First-principles data

r²SCAN+rVV10 run on ThCu2As2 in P-3m1 finished: volume = 19.6 Å³/atom
r²SCAN+rVV10 run on vacancy-ordered double perovskite Rb2PtI6 finished: volume = 38.8 Å³/atom; vs experiment: volume 39.20 Å³/atom (diffraction)
r²SCAN run on CsCl-type LuMg finished: volume = 25.7 Å³/atom; vs experiment: volume 25.33 Å³/atom (diffraction)
BEEF-vdW run on CaLaPd6 in P4/mmm, No. 123 finished: volume = 18.9 Å³/atom
r²SCAN+rVV10 run on Li2ZrN2 in P-3m1 finished: volume = 10.0 Å³/atom
r²SCAN run on Ac6O8(O2) in P-1 finished: volume = 18.6 Å³/atom
r²SCAN run on La7Sn3C2 in I4/mmm, No. 139 finished: volume = 30.2 Å³/atom
r²SCAN run on AlVMoO7 in P-1, No. 2 finished: volume = 13.3 Å³/atom; vs experiment: AlVMoO7 (Pnma): volume 13.97 Å³/atom (293 K, diffraction)
r²SCAN run on K2MgCl4 in I4/mmm, No. 139 finished: volume = 27.2 Å³/atom
r²SCAN+rVV10 run on Ba2ZnBiN in P21/m, No. 11 finished: volume = 29.2 Å³/atom
r²SCAN run on Y3O3SCl in R-3m finished: volume = 17.8 Å³/atom
r²SCAN run on Ba2Hf5Be12 in R-3m finished: volume = 16.6 Å³/atom
r²SCAN run on AcAlO3 in P63/mmc, No. 194 finished: volume = 11.8 Å³/atom
r²SCAN run on ScBeAlC2 in P2/m, No. 10 finished: volume = 10.4 Å³/atom
r²SCAN+rVV10 run on Cu4Br3Cl in P-43m, No. 215 finished: volume = 21.3 Å³/atom
r²SCAN run on YAcUO6 in P3m1, No. 156 finished: volume = 14.1 Å³/atom